Within PBEsol, Ta substituting for Zr (site 1 of 2) in Zr4ZnGaC2 (P-6m2) (1 in 16) is found to have a DOS within ~0.4 eV of E$_{F}$ of 0.552 states/eV per atom.
AlBAs2 (P-4m2) was studied in PET-OMat-S (machine-learned potential), where its mean atomic volume equals 18.5 A^3/atom.
Within HSE06+D3(BJ), Sr2SCl2 (C2/m) is found to have a Hill shear modulus of 14.24 GPa, a Hill Young's modulus E$_{H}$ of 36.32 GPa, an elastic stiffness coefficient c$_{11}$ of 64.71 GPa, an elastic stiffness coefficient c$_{12}$ of 19.15 GPa, an elastic stiffness coefficient c$_{13}$ of 16.00 GPa and an elastic stiffness coefficient c$_{33}$ of 29.47 GPa.
Ga at the Si position (site 7 of 7) in GeSi$_{13}$ (Cm, no. 8) (site fraction 1/65) was studied in HSE06 (remark: doubtful), where its substitutional energy equals 0.85 eV.
Within PET-OMAD-S (machine-learned potential), the (001) surface of Sc2InN (Cmcm) (11.2 Å film) is found to have an E$_{surf}$ of 1.07 J/m^2.
the (110) MgRuCoGe surface (F$\bar{4}$3m, no. 216) (18.8 Å slab) was studied in optB86b-vdW, where its work function equals 4.44 eV.
Within PET-OMat-S (machine-learned potential), AuCuSn3 (P-1) is found to have a bulk modulus K of 61 GPa.
Within r2SCAN+D3(BJ), the (001) Sc$_{2}$NO surface (C2/c, no. 15) (6.7 Å slab) is found to have a work function of 1.84 eV.
Within DSH, a neutral Se antisite on the Pb site (site 3 of 4) in Pb$_{4}$S$_{3}$Se (Cmmm, no. 65) (periodic cell with 32 atoms) is found to have a theoretical largest gap near E$_{F}$ of 0.770 eV and a theoretical energy separation between the highest filled and lowest empty states of 0.770 eV.
A sheet of Hf2TiSnS8 (C2/m) (2 layers) was studied in rVV10, where its conduction-band effective mass equals 0.39 m_0.
Within PBEsol, a neutral Lu vacancy in a sheet of LuH2Br (32-atom cell) (remark: doubtful) is found to have a work function of 6.37 eV.
A neutral Sr antisite on the Ca site in SrCaGa$_{4}$ (F$\bar{4}$3m, no. 216) (periodic cell with 48 atoms) was studied in optB88-vdW (remark: doubtful), where its DOS within ~0.4 eV of E$_{F}$ equals 0.546 states/eV per atom.
Vanadium at the Sn position in stannite Cu$_{2}$HgSnSe$_{4}$ (I$\bar{4}$2m, no. 121) (site fraction 1/5) was studied in rMS-RPBEl (remark: doubtful: the moment doesn't fit the electron count, so bands are partly filled on this k-mesh), where its net spin magnetic moment per cell equals 1.126 μB and its largest on-site spin moment equals 1.667 μB.
A neutral vacant Se site (next to 6 Sc) in CaSc$_{4}$Se$_{5}$ (C2/m, no. 12) (periodic cell with 30 atoms) was studied in PBEsol, where its DOS within ~0.4 eV of E$_{F}$ equals 0.555 states/eV per atom.
Within PBEsol, the (010) Hf$_{2}$RuSi$_{2}$ surface (C2/m, no. 12) (6.0 Å slab) is found to have a work function of 4.33 eV.
A neutral vacant Pb site in RbPbAs (P6$_{3}$mc, no. 186) (periodic cell with 24 atoms) was studied in r²SCAN, where its theoretical energy separation between the highest filled and lowest empty states equals 0.000 eV.
Within LAK, Y$_{4}$SeS$_{3}$Te$_{2}$ (C2, no. 5) is found to have a harmonic average of the effective mass of holes over crystal directions of 0.491 m_0.
Mn$_{2}$FeCoAl$_{2}$ (P4mm, no. 99) was studied in PBEsol, where its DOS within ~0.4 eV of E$_{F}$ equals 0.757 states/eV per atom, its degree of spin polarisation around E$_{F}$ equals -5.08 %, its Hill shear modulus equals 116.4 GPa, its Hill Young's modulus E$_{H}$ equals 290.4 GPa, its largest on-site spin moment equals 2.127 μB and its mixing energy relative to MnFeAl and MnCoAl in the P4/nmm structure equals -17.42 meV/atom.
A neutral Rh interstitial in La4Rh3 (I-43d) (28-atom cell) was studied in r2SCAN+SOC (remark: doubtful: the average over energy may be far from the value at the Fermi level itself, and can even change the other way), where its DOS within ~0.4 eV of E$_{F}$ equals 0.567 states/eV per atom.
Within r²SCAN, TaW5As6 (Amm2) is found to have a DOS within ~0.4 eV of E$_{F}$ of 0.516 states/eV per atom and a mixing energy relative to WAs and TaAs in the Cmcm structure of 12.51 meV/atom.
Within MACE-MPA-0 (machine-learned potential), the (100) MnFe$_{2}$Pt$_{8}$ surface (C2/m, no. 12) (13.3 Å slab) is found to have an E$_{surf}$ of 2.14 J/m^2.
Within HSE06, ZrTa$_{3}$V$_{8}$ (P3m1, no. 156) is found to have a DOS within ~0.4 eV of E$_{F}$ of 0.936 states/eV per atom.
copper zinc germanium selenide (Fmm2, no. 42) was studied in PBEsol, where its mean atomic volume equals 21.4 A^3/atom. Experiment gives Cu2ZnGeSe4 (I-42m) a volume of 21.73 Å³/atom (diffraction).
Sc3Au3Zn2Sn (Amm2) was studied in PBEsol (remark: doubtful: the cell and its end members may not have kept one structure), where its mixing energy relative to ScAuSn and ScAuZn in the P$\bar{6}$2m structure equals -37.19 meV/atom.
Within r2SCAN+D3(BJ)-ATM, the (101) CsRu$_{2}$As$_{2}$ surface (I4/mmm, no. 139) (15.5 Å slab) is found to have an E$_{surf}$ of 1.24 J/m^2.
Within r2SCAN+D3(BJ), a neutral S antisite on the W site (next to 4 S and 2 Se) in W$_{2}$S$_{3}$Se (Pc, no. 7) (pure-element reservoirs, 48-atom supercell) is found to have a ΔE$_{f}$ of 5.74 eV.
Within r²SCAN, Ga$_{5}$Al$_{3}$P$_{5}$As$_{3}$ (P1, no. 1) is found to have a theoretical largest gap near E$_{F}$ of 0.776 eV and a theoretical energy separation between the highest filled and lowest empty states of 0.776 eV.
The (010) surface of Ag2CdSiSeTe3 (Cm) (4.4 Å film) was studied in PBEsol, where its E$_{surf}$ equals 0.31 J/m^2.
Within PET-OMat-S (machine-learned potential), Cu4Hg2Si2S4TeSe3 (P1) is found to have a mean atomic volume of 22.0 A^3/atom.
Be at the Sn position in ilmenite cadmium metastannate (site fraction 1/8) was studied in PBEsol0 (remark: doubtful), where its theoretical largest gap near E$_{F}$ equals 1.717 eV. As measured, undoped CdSnO3 (ilmenite, R-3) has a band gap of 3.07 eV.
A (010) slab of BeHg$_{4}$Te$_{5}$ (~9 Å thick, indexed on the ordered crystal's axes) was studied in HSE12, where its EA equals 3.72 eV.
the (110) Hf$_{4}$CN$_{3}$ surface (P4/mmm, no. 123) (9.1 Å slab) was studied in HSE12s, where its DOS within ~0.2 eV of E$_{F}$ equals 0.222 states/eV per atom.